Computed values

diamond cubic Si (Fd-3m), (1 1 0) facet, 7.7 Å film, hydrogen-capped / HSE06 / computed minimum direct band gap 1.867 eV [expt.: bulk Si (diamond, Fd-3m): smallest direct gap = 3.4 eV (approximate)]
orthorhombic ordered W0.5Mo0.5S2 (Pmmn), atomically thin sheet, 3 layers / HSEsol / computed minimum direct band gap 2.170 eV [expt.: bulk W0.5Mo0.5S2 (alloy, 2H, P63/mmc): smallest direct gap = 1.94 eV (80 K, reflectance spectroscopy)]
monoclinic Ge2SiN4 (P2_1/m), (0 1 0) facet, 7.6 Å film / PBE / computed minimum direct band gap 0.896 eV
trigonal Ga3P2As (P3m1) / HSE06@PBE / computed minimum direct band gap 2.252 eV
rhombohedral GeBiSbTe4 (R3m), atomically thin sheet, 2 layers / HSE06 / computed minimum direct band gap 0.914 eV [expt.: bulk GeBiSbTe4 (trigonal, R-3m): band gap = 0.2 eV]
PbBr2 (Cmce), sheet, 2 layers / LDA / computed minimum direct band gap 2.560 eV [expt.: bulk PbBr2 (Pnma): band gap = 4.1 eV (8 K, two-photon excitation spectroscopy)]
rhombohedral perovskite CsGeCl3, (11-20) facet, 3.9 Å film / HSE06@PBE / computed minimum direct band gap 4.347 eV
wurtzite SiC, (10-10) facet, 21.4 Å film, hydrogen-capped / HSE06@PBE / computed minimum direct band gap 3.839 eV [expt.: bulk SiC (cubic, F-43m): smallest direct gap = 6.0 eV (300 K)]
c-BN, (1 1 0) facet, 9.0 Å film / PBE / computed minimum direct band gap 2.721 eV [expt.: BN (hexagonal (layered), P63/mmc): smallest direct gap = 6.42 eV (film, 300 K, photocurrent excitation spectroscopy)]
hexagonal GaP, (11-20) facet, 7.8 Å film / HSE06@PBE / computed minimum direct band gap 2.648 eV [expt.: GaP (wurtzite, P63mc): band gap = 2.13 eV (nanostructure, 4 K)]
In2GaAs2Sb (Imm2), (010) surface, 19.6 Å film / HSE03 / computed minimum direct band gap 0.664 eV
wurtzite BeO (P63mc), (10-10) surface, 11.7 Å film / HSE06@PBE / computed minimum direct band gap 7.400 eV [expt.: bulk BeO (wurtzite, P63mc): band gap = 10.5 eV (approximate value)]
Bi4Sb2Te9 (C2/m), sheet, 1 layer / PBE+D3(BJ) / computed minimum direct band gap 1.118 eV
ilmenite-type ZnSnO3, (0001) facet, 4.7 Å film / PBEsol / computed minimum direct band gap 2.546 eV [expt.: bulk ZnSnO3 (R-3): band gap = 3.7 eV (powder, optical absorption)]
tetragonal ZrO2, (1 0 1) facet, 14.7 Å film / PBEsol / computed minimum direct band gap 3.752 eV [expt.: ZrO2 (tetragonal, P42/nmc): smallest direct gap = 5.87 eV (film, nanostructure, 5 nm layers in Al2O3 nanolaminate, Al2O3 absorption subtracted, optical transmission and reflection)]
HfPt2Se5Te (Cm), (010) surface, 7.5 Å film / r2SCAN (remark: doubtful: the gap is so narrow that the bands may be crossed or inverted) / computed minimum direct band gap 0.145 eV
orthorhombic ordered Sc0.8Al0.2N (Immm), (0 1 0) facet, 6.7 Å film / LAK / computed minimum direct band gap 1.089 eV
orthorhombic rubidium aluminum oxide RbAlO2 (Pna2_1), (0 1 0) facet, 11.9 Å film / HSE06@PBE / computed minimum direct band gap 4.389 eV
Sb2S3 (P-3m1), sheet, 1 layer / HSE06@PBE / computed minimum direct band gap 1.411 eV [expt.: bulk Sb2S3 (Pnma): smallest direct gap = 1.72 eV (single crystal, direct, optical absorption)]
anatase TiO2, (1 0 0) facet, 5.7 Å film / PBEsol / computed minimum direct band gap 2.570 eV [expt.: bulk TiO2 (anatase, I41/amd): smallest direct gap = 3.98 eV (experiment quoted from earlier work)]
trigonal ordered In0.75Al0.25P (P3m1) / HSE06@PBE / computed minimum direct band gap 1.865 eV [expt.: In0.75Al0.25P (alloy, P63mc): band gap = 2.05 eV (nanostructure, 300 K, cathodoluminescence)]
trigonal Mg3STe2 (P-3m1), (11-20) facet, 6.0 Å film / HSE06 / computed minimum direct band gap 0.680 eV
FeTeS (Pmn21) / HSE06 / computed minimum direct band gap 1.296 eV
monoclinic AsP (C2), atomically thin sheet, 3 layers / PBE+D3 (remark: doubtful: the gap is so narrow that the bands may be crossed or inverted) / computed minimum direct band gap 0.127 eV [expt.: bulk P0.5As0.5 (alloy, Cmce): band gap = 0.26 eV (absorption edge from polarised infrared reflection)]